{"formula": "NiSb", "sg": "Fm-3m", "xc": "PBE", "volume [Å³/atom]": 18.2, "measured": "NiSb (P63/mmc): volume 17.28 Å³/atom (diffraction)"}
{"formula": "BaSrTi2O6", "sg": "Pm", "xc": "MACE-MPA-0 (machine-learned potential)", "volume [Å³/atom]": 12.9}
{"formula": "BaO₆SnTi₂", "sg": "Amm2", "xc": "RPBE", "remark": "doubtful: it relaxed to a cell whose proportions differ from the given one's by over 8%", "volume [Å³/atom]": 14.4}
{"formula": "AuCo₂FeNi₄", "sg": "Pmm2", "xc": "MACE-MPA-0 (machine-learned potential)", "volume [Å³/atom]": 12.0}
{"formula": "hexagonal La₂O₃", "xc": "PBE", "volume [Å³/atom]": 16.6, "measured": "La2O3 (Ia-3): volume 18.62 Å³/atom (diffraction)"}
{"formula": "Ba₂O₆TaY", "sg": "P4/mmm", "case": "pressure: 12 GPa", "xc": "PBE", "volume [Å³/atom]": 14.4}
{"formula": "Co₂FeSi", "sg": "Fm-3m", "xc": "PBE", "volume [Å³/atom]": 11.1}
{"formula": "Zn2InAlO5", "sg": "P63/mmc", "xc": "r2SCAN+rVV10", "volume [Å³/atom]": 11.3}
{"formula": "B2 MoW", "case": "P4/mmm starting geometry", "xc": "PBEsol", "volume [Å³/atom]": 15.5}
{"formula": "GeScSb3S7", "sg": "P3m1", "case": "-3% uniaxial strain along [0001]", "xc": "r2SCAN+rVV10", "volume [Å³/atom]": 22.4}
{"formula": "NbO₆SnSr₂", "sg": "P4/mmm", "xc": "CHGNet 0.3.0 (machine-learned potential)", "volume [Å³/atom]": 13.8}
{"formula": "GeSi₃", "sg": "Cm", "case": "-2% uniaxial deformation along [001]", "xc": "PBE", "volume [Å³/atom]": 22.6}
{"formula": "AsNi₂Sb", "sg": "P-6m2", "case": "+3% uniaxial deformation along [11-20]", "xc": "PBEsol", "volume [Å³/atom]": 15.5}
{"formula": "FeHS₂", "sg": "Cmcm", "case": "pressure: 12 GPa", "xc": "PBEsol", "remark": "doubtful", "volume [Å³/atom]": 12.2}
{"formula": "AlGa₃N₈Y₄", "sg": "P-4", "xc": "PBE", "volume [Å³/atom]": 14.3}
{"formula": "ZnTe", "sg": "P63mc", "case": "started as P63mc (form 1)", "xc": "SevenNet-l3i5 (machine-learned potential)", "volume [Å³/atom]": 29.6, "measured": "ZnTe (F-43m): volume 28.08 Å³/atom (diffraction)"}
{"formula": "FeSi2", "sg": "P4/mmm", "case": "+0.75% uniaxial strain along [100]", "xc": "PBE", "volume [Å³/atom]": 12.7, "measured": "unstrained FeSi2 (P4/mmm): volume 12.88 Å³/atom (diffraction)"}
{"formula": "PbSnTe₂", "sg": "Pmm2", "xc": "PET-MAD-S 1.6 (machine-learned potential)", "volume [Å³/atom]": 34.1}
{"formula": "BaLi₂MgO₈P₂", "sg": "P-3m1", "xc": "SevenNet-0+D3(BJ) (machine-learned potential)", "volume [Å³/atom]": 12.0}
{"formula": "SiSn", "sg": "P3m1", "xc": "LDA", "volume [Å³/atom]": 25.8}
{"formula": "O₉TeW₂", "sg": "P-3m1", "xc": "PBEsol", "volume [Å³/atom]": 13.7}
{"formula": "PtZn", "sg": "P6₃/mmc", "xc": "PBEsol", "volume [Å³/atom]": 16.5, "measured": "PtZn (P4/mmm): volume 14.40 Å³/atom (diffraction)"}
{"formula": "BiO₃Sc", "sg": "P6₃/mmc", "xc": "MACE-MPA-0 (machine-learned potential)", "volume [Å³/atom]": 15.5, "measured": "BiO3Sc (C2): volume 13.73 Å³/atom (diffraction)"}
{"formula": "wurtzite MgTe", "sg": "P6₃mc", "case": "-2% (11-20) biaxial strain", "xc": "SCAN", "volume [Å³/atom]": 32.9, "measured": "unstrained MgTe (P63mc): volume 33.00 Å³/atom (diffraction)"}